DFT results

Crystal; Space group; Case; Method; Remark; Result; observed
rhombohedral strontium lanthanum ruthenium oxide Sr2LaRuO6; R-3, #148; -; PBE0; not the ground state; "Hill shear modulus 46.30 GPa; polycrystalline Young's modulus (Hill) 124.2 GPa; c11 223.4 GPa; c12 108.2 GPa; c13 81.75 GPa; c33 195.1 GPa"; -
hexagonal Y-Ni-Zn compound YNi3Zn2; P6/mmm, #191; keeping the YNi3Cu2 lattice; BEEF-vdW; -; calculated bandgap energy 0.00 eV; -
trigonal Sr-Zn-Bi compound SrZn2Bi2; P-3m1, #164; -; GGA-PBEsol; -; ΔH_f -0.30 eV/atom; -
TiNbRu2; P4/mmm; -; r²SCAN; -; ΔH_f -0.53 eV/atom; -
NbTiWSi6; P2; -; PET-OMAD-S (machine-learned potential); -; volume per atom 13.8 Å3/atom; -
PbGe2; P-3m1; -; r²SCAN; "doubtful; metallic, and in good metals electrons carry most of the heat; the lattice part leaves out scattering by electrons, so may be too high"; "average κ_L at room temperature 8.566 W/m·K; phonon thermal conductivity perpendicular to the c-axis at room temperature 9.327 W/m·K; lattice thermal conductivity (κ_xx + κ_yy + κ_zz)/3 at room temperature with one isotope per element 8.773 W/m·K"; -
rhombohedral Sr-Au-Zn compound Sr2AuZn; R3m, #160; -; PET-OMat-S (machine-learned potential); -; ΔH_f -0.49 eV/atom; -
trigonal silver aluminum selenide AgAlSe2; P3m1, #156; uniaxial ε_[1-100] = +1.5%, ε_⊥ = 0; DD-RSH-CAM; -; calculated bandgap energy 1.88 eV; unstrained AgAlSe2 (chalcopyrite, I-42d): band gap = 2.55 eV
rocksalt AsIn; Fm-3m, #225; biaxially strained by -2% in the (001) plane; HSE; -; volume per atom 22.2 Å3/atom; unstrained AsIn (F-43m): volume = 27.79 Å³/atom (diffraction)
CsCl-type AlSc; -; -; PET-OMAD-S (machine-learned potential); -; "Hill shear modulus 43.71 GPa; polycrystalline Young's modulus (Hill) 109.6 GPa; c11 92.82 GPa; c12 65.12 GPa; c44 89.63 GPa; ν_VRH 0.254"; -
HfZrTa2N2; Imma; -; optB86b-vdW; -; calculated bandgap energy 0.00 eV; -
rhombohedral La-Ag-Pd-In compound LaAgPdIn; R3m, #160; -; GGA-PBEsol; without LO-TO splitting; highest Γ-point phonon frequency 161 cm^-1; -
tetragonal O5PSb; P4/nmm, #129; -; r²SCAN; -; "mean high-frequency relative permittivity 3.300; directionally averaged long-wavelength refractive index 1.817; birefringence (n_e − n_o) -0.011"; -
AlOCl; Pmmn; -; r2SCAN+D3(BJ); -; volume per atom 14.7 Å3/atom; volume = 16.71 Å³/atom (diffraction)
CdHgZn2Se4; P3m1; -; r²SCAN; -; minimum optical phonon frequency ω_min at the Γ point (imaginary modes negative) 20.43 cm^-1; -
trigonal As2B3Ga5N6; P3m1, #156; -; WC; -; density of electronic states g(E) within roughly 0.4 eV on either side of the Fermi level 0.071 states/eV per atom; -
monoclinic In2La2SSe5; Cm, #8; -; r2SCAN+D3(BJ); -; ΔH_f -1.42 eV/atom; -
ZrTiSe2Te2; P3m1; -0.5% uniaxial strain along [11-20]; r2SCAN+D3(BJ); -; calculated bandgap energy 0.00 eV; -
orthorhombic ordered Ge0.75Si0.25; Pmma, #51; -; GFN1-xTB (tight binding); without LO-TO splitting; highest Γ-point phonon frequency 323 cm^-1; -
trigonal Mo2SSe2Te; P3m1, #156; -; r²SCAN; -; density of electronic states g(E) within roughly 0.2 eV on either side of the Fermi level 0.382 states/eV per atom; -
orthorhombic InO4Sb; Cmcm, #63; keeping the InAsO4 lattice; HSE; -; calculated direct gap E_g,dir 2.861 eV; -
cubic Li-Pd-In compound Li2PdIn; F-43m, #216; -; r²SCAN; -; bulk resistivity at room temperature 8.5 micro-ohm cm; -
monoclinic indium bismuth oxide InBiO4; P2/c, #13; -; HSE; -; minimum optical phonon frequency ω_min at the Γ point (imaginary modes negative) 109.3 cm^-1; -
hexagonal Zr-Pd-In compound ZrPd2In; P6_3/mmc, #194; -; PET-OMAD-S (machine-learned potential); -; volume per atom 18.2 Å3/atom; -